DFT results

InGaLi2O4 (C2/m)
functional: DFT-r2SCAN
remark: doubtful
hole mass (harmonic mean over directions): 1.301 m_e

HfGeSi2O8 (I-4m2)
functional: DFT-PBE
calculated band gap: 1.26 eV

bcc Ta
functional: optB88-vdW
elastic constant C44: 72.93 GPa
Poisson's ratio (Hill average): 0.354
longitudinal speed of sound in a polycrystal: 4.170 km/s
transverse speed of sound in a polycrystal: 1.985 km/s
elastic Debye temperature: 252.8 K
expt.: C44 82 GPa (single crystal, 300 K), Poisson's ratio 0.35 (body-centered cubic), longitudinal speed of sound 4.19 km/s (polycrystal, ambient reference value in a shock-compression study), transverse speed of sound 2036 m/s (293 K), Debye temperature 240 K (compiled low-temperature limit)

Sn5Ge3 (Cm)
functional: rSCAN
density of states within about 0.2 eV of the Fermi level: 0.035 states/eV per atom

Hf2SSe3 (P-3m1), +1% equibiaxial strain in (0001)
functional: CHGNet 0.3.0+D3(BJ) (machine-learned potential)
volume: 23.4 Å³ per atom

Ge2Si (I-4m2)
functional: DFT-PBEsol
remark: without LO-TO splitting
highest zone-center phonon: 401 cm⁻¹

ZrS2, sheet, biaxial in-plane strain ε = +0.75%
functional: DFT-PBEsol
ionization energy: 6.42 eV

FeNi (R-3m)
functional: DFT-PBE
density of states within about 0.2 eV of the Fermi level: 0.898 states/eV per atom
mean Fermi velocity: 3.466 10⁵ m/s
spin polarisation near the Fermi level: -46.25 %
largest spin moment on one atom: 2.417 μB
expt.: FeNi (alloy, Fm-3m): ordered moment 2.6 μB (for Fe, neutron diffuse scattering)

Zr4S5TeSe2 (Cm)
functional: PET-MAD-S 1.6 (machine-learned potential)
shear modulus (Hill average): 26.65 GPa
Young's modulus (Hill average): 65.78 GPa

rock-salt LiCl (Fm-3m)
functional: PBE+D3
calculated smallest direct gap: 6.261 eV
expt.: band gap 9.5 eV (approximate, exciton absorption not clearly separated, optical absorption)

SiP, sheet, -1% biaxial strain in its plane
functional: HSE06@PBE
calculated smallest direct gap: 2.679 eV

CuGa2 (P-3m1)
functional: MS2
density of states within about 0.2 eV of the Fermi level: 0.276 states/eV per atom
mean Fermi velocity: 10.79 10⁵ m/s

MnYO3 (P63cm)
functional: DFT-r2SCAN
largest spin moment on one atom: 3.780 μB
expt.: ordered moment 3.3 μB (hexagonal, for Mn, 10 K, neutron powder diffraction)

TiHfO4 (P21/m)
functional: DFT-PBE
volume: 11.9 Å³ per atom

GeSi2N4 (R3m)
functional: HSE06@PBE
calculated smallest direct gap: 3.948 eV

In4O4SeS (P-6m2), +1% (0001) biaxial strain, out-of-plane dimension fixed
functional: DFT-r2SCAN
energy relative to the unstrained cell: 2.630 meV/atom
mean in-plane stress, positive in tension: 2.868 GPa

Co2Sr2O5 (P4/mmm)
functional: rVV10
calculated band gap: 0.00 eV

InSbSeTe2, sheet
functional: DFT-PBEsol
electron affinity: 4.98 eV

BiCuOTe (P4/nmm)
functional: DFT-PBEsol
remark: doubtful
density of states within about 0.2 eV of the Fermi level: 0.106 states/eV per atom

CdF2, sheet, +3% biaxial strain in its plane
functional: DFT-r2SCAN
remark: doubtful
hole mass (harmonic mean over directions): 2.520 m_e

NbTaLi2O6 (R-3), -2% uniaxial deformation along [1-100]
functional: HSE06@PBE
calculated smallest direct gap: 4.947 eV

SnTiBa2O6 (Pmm2), +1.2% equibiaxial strain in (100)
functional: DFT-PBE
lattice constant a: 4.079 Å
lattice constant b: 8.263 Å
lattice constant c: 4.245 Å
density: 6.234 g/cm³
mean distance to the nearest neighbour: 2.160 Å
shortest distance from Ba to its first shell of neighbours: 2.865 Å

GaAl5As6 (Cm), -1% uniaxial strain along [100]
functional: GFN1-xTB (tight binding)
volume: 22.0 Å³ per atom

TaZrHfSe6, sheet
functional: DFT-PBE
work function: 4.97 eV

BiCr6SbO12 (F-43m)
functional: PBE+U
largest spin moment on one atom: 3.260 μB

hexagonal CdTe
functional: PBE+D3
volume: 35.0 Å³ per atom
expt.: CdTe (F-43m): volume 34.01 Å³/atom (diffraction)

HfZrO4 (I41/a), +3% biaxial strain in the (001) plane
functional: DFT-PBEsol
lowest optical phonon at the zone centre (negative if imaginary): -54.73 cm⁻¹
mean electronic relative permittivity: 5.419
long-wavelength refractive index (mean over directions): 2.328
birefringence (extraordinary less ordinary index): -0.188

AlGa6P2As5 (Cm), -0.5% uniaxial deformation along [100]
functional: SevenNet-l3i5 (machine-learned potential)
volume: 22.8 Å³ per atom

Y2GeSnO7 (Cm), -1.5% equibiaxial strain in (010)
functional: optB88-vdW
remark: doubtful: it includes the strain energy of another functional's geometry
energy relative to the unstrained cell: 2.925 meV/atom

BaHfS3 (P3m1)
functional: optB88-vdW
calculated smallest direct gap: 1.668 eV

SnNaP (P63mc), +3% equibiaxial strain in (10-10)
functional: RPBE
calculated band gap: 0.54 eV
expt.: unstrained SnNaP (P63mc): optical gap 0.95 eV (from a Tauc plot for an indirect gap, at an unstated temperature, by diffuse reflectance)

HgCd3Te4 (P3m1)
functional: Stillinger-Weber (force field)
remark: without LO-TO splitting
highest zone-center phonon: 202 cm⁻¹